Calculated properties

compound	space group	system	experiment	method	remark	result
epsilon-iron monosilicide	-	P = 8 GPa	-	GGA-PBEsol	-	average volume per atom 10.4 Å³/atom
Al2Ru3Ti	P-3m1, trigonal	-	-	MACE-MPA-0 (machine-learned potential)	without LO-TO splitting	top zone-centre optical mode 314 cm-1
rock-salt KBr	Fm-3m	at 6 GPa	KBr (Fm-3m) at ambient pressure: volume 35.94 Å³/atom (diffraction)	r2SCAN+D3(BJ)	-	average volume per atom 28.4 Å³/atom
AlB2N2P	I-4m2, tetragonal	-1.2% (001) biaxial strain	-	PET-MAD-S 1.6 (machine-learned potential)	-	E_strain 3.213 meV per atom; mean in-plane normal stress in the tension-positive convention -4.636 GPa
ZnCdS2	R3m, rhombohedral	-	-	GGA-PBEsol	-	bulk elastic modulus 68 GPa
zinc-blende CdTe	F-43m	+0.5% biaxial strain in the (001) plane	unstrained CdTe (cubic, F-43m): density 5.87 g/cm³ (300 K)	GGA-PBEsol	-	density ρ 5.783 g/cm^3; mean nearest-neighbour distance 2.818 angstrom; shortest center-to-vertex distance in the Cd coordination polyhedron 2.818 angstrom; longest Cd–X distance (X = first-shell neighbor) 2.818 angstrom; strain component in the direction normal to (001) -0.679 %
NaSbTe2	R-3m, rhombohedral	-	-	DFT-LDA	-	average volume per atom 29.8 Å³/atom
BiTlTeSe	C2/m, monoclinic	-	-	PET-OMAD-S (machine-learned potential)	-	average volume per atom 30.9 Å³/atom
ZnHgTe2	P-4m2, tetragonal	-	-	PBE0	-	computed lowest direct bandgap 1.650 eV
rock-salt LaP	Fm-3m	at 8 GPa	LaP (Fm-3m) at ambient pressure: volume 27.34 Å³/atom (diffraction)	DFT-LDA	-	average volume per atom 24.1 Å³/atom
fcc aluminum	-	-	electron–phonon coupling constant 0.42 (inversion of superconducting tunnelling spectra)	r²SCAN	-	electron-phonon coupling constant λ 0.373; electronic mean free path at T = 300 K 27.23 nm
Cu2NbTi	Pmmm, orthorhombic	-	-	vdW-DF2	-	density of states within about 0.2 eV of the Fermi energy 1.058 states/eV per atom; Fermi velocity averaged over the Fermi surface 3.498 10⁵ m/s
cubic Laves phase Ir2Sr	-	-	bulk modulus 148.7 GPa (cubic Laves phase C15 (MgCu2 type))	GGA-PBEsol	-	bulk elastic modulus 167 GPa
rutile tin dioxide	P4_2/mnm, tetragonal	-	band gap 3.6 eV (tetragonal)	PBE+D3	-	computed electronic band gap 0.33 eV
Al2GaP2As	I-4m2, tetragonal	-	-	PET-OMat-S+D3(BJ) (machine-learned potential)	-	lowest zone-center optical phonon frequency (negative if imaginary) 90.65 cm-1; average lattice thermal conductivity at 300 K 41.86 W/mK; 300 K lattice thermal conductivity (LTC) transverse to the c axis 46.72 W/mK; average κ_L at 300 K (isotopically pure) 42.73 W/mK
zinc-blende ZnO	-	-	band gap 3.27 eV (zinc blende)	HSE06@PBE	-	computed electronic band gap 2.45 eV
fluorite-type LaH2	Fm-3m	-1% biaxial strain in the (001) plane	-	GGA-PBE	without LO-TO splitting	top zone-centre optical mode 947 cm-1
ZnMgO2	R3m, rhombohedral	ε_[11-20] = +2.25%, uniaxial	Mg0.5Zn0.5O (alloy): band gap 4.5 eV (film, metastable solid solution)	HSE06@PBE	-	computed electronic band gap 3.39 eV
rhombohedral aluminum fluoride	-	+1.5% (0001) biaxial strain	unstrained AlF3 (R-3c): band gap 11.0 eV (approximate value)	PBE0@PBE	-	computed electronic band gap 10.91 eV
MgTiSe3	R-3	-	-	GGA-PBEsol	-	E_f -1.09 eV per atom
Al2PAs	P-4m2, tetragonal	+4.5% (001) biaxial strain	-	GGA-PBEsol	-	polycrystalline shear wave velocity 3.712 km/s; Debye characteristic temperature from elastic data 434.6 K
antifluorite Na2Se	Fm-3m	+1% biaxial strain in the (111) plane, other dimensions held	-	PBE+D3(BJ)	-	E_strain 0.423 meV per atom; mean in-plane normal stress in the tension-positive convention 0.641 GPa
graphite (carbon)	P6_3/mmc, hexagonal	-	volume 8.82 Å³/atom (diffraction)	DFT-LDA	-	average volume per atom 8.6 Å³/atom
MoTiC	P3m1, trigonal	-	-	r²SCAN	doubtful: the cell is unstable against strain in DFT	elastic constant C44 29.95 GPa; ν_H 0.392; polycrystalline longitudinal sound velocity 6.646 km/s; polycrystalline shear wave velocity 2.804 km/s; Debye characteristic temperature from elastic data 406.3 K
Cu2LuSi2	I4/mmm, tetragonal	at the lattice parameters of CaCu2Si2	-	r²SCAN	-	(ρλ)_c 13.68 10⁻¹⁶ Ω m²
InKSe2	I4/mcm, tetragonal	-	InKSe2 (C2/c): volume 31.17 Å³/atom (diffraction)	GGA-PBEsol	-	average volume per atom 27.8 Å³/atom
Cu3Au-type Rh3Hf	-	-1.2% (001) biaxial strain	unstrained Rh3Hf (Cu3Au type, Pm-3m): band gap 0 eV (a metal, no gap)	GGA-PBE	-	computed electronic band gap 0.00 eV
CdCu	P4/mmm, tetragonal	-	-	DFT-LDA	-	average volume per atom 14.7 Å³/atom
CdZnTe2	P-4m2, tetragonal	-	-	PET-OMAD-S (machine-learned potential)	-	bulk elastic modulus 42 GPa
ScHf3B8	P6/mmm, hexagonal	-	-	GGA-PBEsol	-	polycrystalline shear wave velocity 5.174 km/s; Debye characteristic temperature from elastic data 790.1 K
LiBSiO4	I-4, tetragonal	+0.8% (001) biaxial strain	-	PET-OMAD-S (machine-learned potential)	-	average lattice thermal conductivity at 300 K 18.71 W/mK; 300 K lattice thermal conductivity (LTC) transverse to the c axis 19.79 W/mK; c-axis lattice thermal conductivity at 300 K 16.56 W/mK; average κ_L at 300 K (isotopically pure) 19.05 W/mK
antiperovskite Ca3NSb	-	ε_[001] = +3.6%, uniaxial	-	GGA-PBEsol	-	density ρ 3.749 g/cm^3; mean nearest-neighbour distance 2.605 angstrom; shortest center-to-vertex distance in the N coordination polyhedron 2.387 angstrom; longest N–X distance (X = first-shell neighbor) 2.487 angstrom; average Poisson strain -0.548 %